First-principles data

Mg8Si3Ge (space group Pm-3m)
functional: PET-OMAD-S (machine-learned potential)
E_f: -0.19 eV per atom

L10 AuCu
functional: r2SCAN
E_f: -0.06 eV per atom
measured: formation enthalpy = -18 kJ/mol, or -0.0932 eV per atom (at 320 K, by liquid tin solution calorimetry)